DFT results

compound & space group & system & method & remark & result & observed \\
\hline
Sn4Pt3RhLa2 & P-4m2 & - & HSE06 & - & D(E) averaged from about 0.2 eV below to about 0.2 eV above E_F 0.397 states/eV per atom & - \\
rock-salt NaCl & Fm-3m & +1.5% biaxial strain in the (110) plane & PET-OMAD-S (machine-learned potential) & - & mean atomic volume 22.5 A^3/atom & unstrained NaCl (Fm-3m): volume 22.43 Å³/atom (298 K, diffraction) \\
Ga3Al4P6As & R3m & - & PBEsol & - & mean atomic volume 20.7 A^3/atom & - \\
HfMn2As2 & I4/mmm & - & PBEsol & - & bulk modulus 183 GPa & - \\
MoTi3C3N & R3m & - & HSE06 & doubtful: it includes the strain energy of another functional's geometry & E_f -0.99 eV atom⁻¹ & - \\
GaLiPdBa & R3m & - & TPSS & - & theoretical band gap 0.00 eV & - \\
Zn2Hg2SeTe3 & P3m1 & - & r2SCAN & - & E_f -0.37 eV atom⁻¹ & - \\
CaCu2SiTe3S & Pc & - & PBEsol & - & optical transition energy (median) 3.700 eV & - \\
Rb2Sb2TeSe3 & P1 & - & HLE17 & - & average electron effective mass 0.65 m_e & - \\
Ni7Ru3 & C2/m & - & MACE-MPA-0 (machine-learned potential) & - & G_Hill 98.94 GPa; polycrystalline Young's modulus (Hill) 258.5 GPa; ν_H 0.306; speed of sound (longitudinal, polycrystalline) 5.973 km s⁻¹; polycrystalline shear wave velocity 3.158 km s⁻¹; Debye temperature derived from elastic moduli 459.7 K & - \\
Lu4AgLi3Se8 & P-3m1 & - & r2SCAN & - & mean atomic volume 22.6 A^3/atom & - \\
Pb2HfZrO6 & P4/mmm & - & PBEsol & - & E_f -2.58 eV atom⁻¹ & - \\